Q: What does PET-OMAD-S (machine-learned potential) give for the hafnium niobium aluminum carbide HfNbAlC (P-3m1, No. 164) (remark: without LO-TO splitting)?
A: The highest phonon wavenumber at q = 0 (without LO–TO splitting) is 625 cm-1.

Q: What does GGA-PBEsol give for the neutral N_{i} defect in cubic vanadium carbide (calculated in a cell of 32 atoms)?
A: The electronic density of states near the Fermi level (within about 0.4 eV) is 0.470 states/eV per atom.

Task: estimate the DFT-LDA result for a (100)-oriented slab of intermetallic Mn2Fe3 (≈10-Å-thick layer, film plane {211} in the underlying cubic frame, outermost Mn exchanged for Cr) (remark: doubtful).
Answer: mean nearest-neighbour (NN) spacing 2.298 Å, geometric thickness (center to center of the outermost atoms) 9.411 Å and minimum distance d_min from a substitution site to any atom in the rest of the slab 2.227 Å

Task: estimate the revPBE result for the (001) surface plane of titanium dioxide(B) (film thickness 12.5 Å).
Answer: calculated bandgap energy 2.46 eV
When TiO2 (TiO2 (B), C2/m) is measured, the band gap is 3.0 eV (n-type).

Q: What does GGA-PBEsol give for a vanadium dopant on a cadmium site in CdHgSTe (P3m1, No. 156) (11.1% V-doped, at a (0001) biaxial strain of +0.8% (ordered structure's axes)) (remark: doubtful: the moment doesn't fit the electron count, so bands are partly filled on this k-mesh)?
A: The cell spin magnetic moment is 2.25 μB and the max. atomic spin moment ms is 1.670 μB.

Q: What does SevenNet-0 (machine-learned potential) give for the neutral Va_{Mo} defect in niobium molybdenum nitride Nb3MoN4 (Pmm2, No. 25) (32 atoms per supercell, pure elements as reference)?
A: The E_form is 0.44 eV.

Task: estimate the GGA-PBE result for Hf3P2Se2S (Amm2).
Answer: ρ_calc 7.996 g/cm³, mean nearest-neighbour (NN) spacing 2.593 Å, lattice parameter a 3.543 Å, cell length b 12.60 Å, c-axis lattice parameter 7.329 Å and avg. distance from S to its 3 NNs 2.491 Å

Q: What does DFT-LDA give for the (10-10) surface of SrCu4As2 (R-3m) (4.9 Å film) (remark: doubtful: it includes the strain energy of another functional's geometry)?
A: The surface energy γ is 1.41 J/m^2.

Q: What does HSE06@PBE give for a sheet of Bi2Sb2SeTe5 (Pm) (2 layers) (remark: doubtful)?
A: The CBM depth below vacuum is 4.10 eV.

Task: estimate the PW91 result for the titanium nickel germanide TiNiGe2 (Pmn21, No. 31) (remark: doubtful: it includes the strain energy of another functional's geometry).
Answer: formation energy -0.31 eV per atom

Q: What does PET-OMat-S (machine-learned potential) give for Fe6CoPtPd2Ni2 (Cm, No. 8)?
A: The Hill-averaged shear modulus GH is 73.12 GPa, the aggregate Young's modulus Y (VRH) is 189.4 GPa, the maximum phonon frequency at Γ (simulation cell) is 270.9 cm-1, the energy of mixing ΔE_mix (reference states: Fe3PtPdNi and Fe3CoPdNi, both in space group Amm2) is 3.991 meV atom⁻¹, the Voigt-Reuss-Hill Poisson ratio ν_VRH is 0.295 and the polycrystalline longitudinal sound velocity is 4.993 km/s.

Q: What does PET-OMat-S+D3(BJ) (machine-learned potential) give for the scandium indium gallium nitride ScInGaN3 (P3m1, No. 156)?
A: The formation energy is -0.69 eV per atom.

Task: estimate the rVV10 result for Sc2Ge4InGaTe10 (P3m1, No. 156).
Answer: average volume per atom 29.8 Å³/atom

Q: What does GGA-PBEsol give for intermetallic Fe2Ni3 (R-3m, No. 166)?
A: The electronic density of states near the Fermi level (within about 0.2 eV) is 0.881 states/eV per atom, the spin polarisation in the vicinity of the Fermi level is -47.10 % and the max. atomic spin moment ms is 2.435 μB.

Q: What does LDA+SOC give for WMoSe2S2 (P3m1, No. 156)?
A: The average volume per atom is 18.2 Å³/atom.

Q: What does r²SCAN give for Cd3Se2S (Cc, No. 9)?
A: The ρ_calc is 5.280 g/cm³, the mean nearest-neighbour (NN) spacing is 2.584 Å, the lattice parameter a is 7.406 Å, the cell length b is 12.83 Å, the c-axis lattice parameter is 7.402 Å and the interaxial angle β in the conventional cell is 109.4 °.

Q: What does GGA-PBE give for the (110) L10 MnGa surface (film thickness 5.7 Å)?
A: The workfunction is 4.38 eV.

Q: What does WC give for a sheet of Si3H (P-3m1) (1 layer)?
A: The CBM depth below vacuum is 3.76 eV.

Task: estimate the DFT-LDA result for the Pb_{Ti} defect in zirconium titanium nitride ZrTiN2 (P4/mmm, No. 123) (1-in-8 replacement) (remark: doubtful: it includes the strain energy of another functional's geometry).
Answer: substitution energy 6.98 eV

Q: What does PW91 give for the (010) surface plane of indium gallium nitride InGaN2 (Pmc21, No. 26) (film thickness 17.5 Å) (remark: doubtful: it includes the strain energy of another functional's geometry)?
A: The surface energy γ is 1.48 J/m^2.

Q: What does r²SCAN give for a neutral O vacancy (next to 1 Al and 2 Ta) in AlTaO4 (Pbcn) (48-atom cell, from the pure elements)?
A: The E_form is 6.98 eV.

Task: estimate the GW (G₀W₀@PBE) result for Al6As2PSb3 (P31m, No. 157).
Answer: calculated bandgap energy 1.05 eV

Task: estimate the PBE+D3(BJ) result for ZrPtS2Se2 (Pm, No. 6) (remark: doubtful: the gap is so narrow that the bands may be inverted).
Answer: hole conductivity effective mass (directional harmonic mean) 0.646 m₀

Task: estimate the HSE06@PBE result for the (100) surface plane of low cristobalite (silica) (film thickness 7.6 Å).
Answer: calculated minimum direct band gap 7.569 eV
When bulk SiO2 (P42/mnm) is measured, the optical gap is 8.75 eV (single crystal, 290 K, optical absorption threshold).